With r2SCAN, we obtain for MgSc2Se4 in I-42m (on the lattice of MgAl2Se4) (remark: without LO-TO splitting) a highest optical phonon frequency at Γ of 352 cm-1. With PBEsol, we obtain for tetragonal Zn2SnGeBi4 in I-4, tetragonal (remark: without LO-TO splitting) a highest optical phonon frequency at Γ of 182 cm-1. Calculations on tetragonal Zr3MoAu2 in P4/mmm, tetragonal with PET-OMat-S (machine-learned potential) (remark: without LO-TO splitting) yield a highest optical phonon frequency at Γ of 207 cm-1. Calculations on tetragonal ordered BeSe0.25Te0.75 in P-4m2, tetragonal with PBEsol (remark: without LO-TO splitting) yield a highest optical phonon frequency at Γ of 556 cm-1. Calculations on monoclinic AgCd2InSe4 in Cm, monoclinic with r2SCAN (remark: without LO-TO splitting) yield a highest optical phonon frequency at Γ of 217 cm-1. Calculations on Hf2Cr3Mn in R-3m (+3.6% uniaxial strain along [11-20]) with PET-OMat-S (machine-learned potential) (remark: without LO-TO splitting) yield a highest optical phonon frequency at Γ of 335 cm-1. With MACE-MPA-0 (machine-learned potential), we obtain for tetragonal CuIn3P2Se2 in P-4m2, tetragonal (remark: without LO-TO splitting) a highest optical phonon frequency at Γ of 319 cm-1. With HSE06, we obtain for L12 Fe3Pt in Pm-3m (-3% biaxial strain in the (111) plane) (remark: doubtful: the cells may be in different spin or electronic states, so their differences needn't come from the stated change; without LO-TO splitting) a highest optical phonon frequency at Γ of 296 cm-1. With HSE06, we obtain for Ti2Se in P63/mmc (-3.6% biaxial strain in the (0001) plane) (remark: without LO-TO splitting) a highest optical phonon frequency at Γ of 355 cm-1. Calculations on rutile GeO2 in P42/mnm, tetragonal (sheared by +3.6% between the [001] and [100] axes) with r2SCAN (remark: without LO-TO splitting) yield a highest optical phonon frequency at Γ of 856 cm-1. Experiment gives unstrained GeO2 (rutile-type, P42/mnm) a highest zone-centre phonon of 873 cm⁻¹ (300 K, micro-Raman spectroscopy). Calculations on tetragonal CoPdP in P4/nmm, tetragonal with N12 (remark: without LO-TO splitting) yield a highest optical phonon frequency at Γ of 457 cm-1. Calculations on trigonal Ca2MgS3 in P-3m1, trigonal with PET-OMAD-S (machine-learned potential) (remark: without LO-TO splitting) yield a highest optical phonon frequency at Γ of 341 cm-1. With PBEsol, we obtain for Ta2CrFe in P4/mmm (remark: without LO-TO splitting) a highest optical phonon frequency at Γ of 302 cm-1. Calculations on Hg2GeSiAs4 in I-4 with r2SCAN (remark: without LO-TO splitting) yield a highest optical phonon frequency at Γ of 366 cm-1. Calculations on tetragonal ZrCr5Ga2 in P-4m2, tetragonal with r2SCAN (remark: without LO-TO splitting) yield a highest optical phonon frequency at Γ of 334 cm-1. Calculations on monoclinic GeSnS2Se2 in Pm, monoclinic (using the HfSnS2Se2 cell parameters) with rVV10 (remark: without LO-TO splitting) yield a highest optical phonon frequency at Γ of 291 cm-1. With SevenNet-l3i5+D3(BJ) (machine-learned potential), we obtain for cubic LiNbF6 in Fm-3m, cubic (remark: without LO-TO splitting) a highest optical phonon frequency at Γ of 677 cm-1. With PBEsol, we obtain for monoclinic La2AgIn3 in Cm, monoclinic (remark: without LO-TO splitting) a highest optical phonon frequency at Γ of 161 cm-1. Calculations on cubic Y3SiC in Pm-3m, cubic with PBEsol (remark: without LO-TO splitting) yield a highest optical phonon frequency at Γ of 461 cm-1. With PBEsol, we obtain for tetragonal CsK2OCl in P4/mbm, tetragonal (remark: without LO-TO splitting) a highest optical phonon frequency at Γ of 270 cm-1. With r²SCAN+D3(BJ), we obtain for Pd5SnSe2 in I4/mmm (remark: without LO-TO splitting) a highest optical phonon frequency at Γ of 225 cm-1. With PET-OMAD-S (machine-learned potential), we obtain for 4H-SiC in P63mc (remark: without LO-TO splitting) a highest optical phonon frequency at Γ of 899 cm-1. When SiC (3C (zinc blende), F-43m) is measured, the highest zone-centre phonon is 797.5 cm⁻¹ (292 K, FTIR reflectance). Calculations on rhombohedral In3B2As5 in R3m, rhombohedral with PBEsol (remark: without LO-TO splitting) yield a highest optical phonon frequency at Γ of 635 cm-1. With HSE06, we obtain for orthorhombic LaYRhGe in Amm2, orthorhombic (remark: without LO-TO splitting) a highest optical phonon frequency at Γ of 196 cm-1.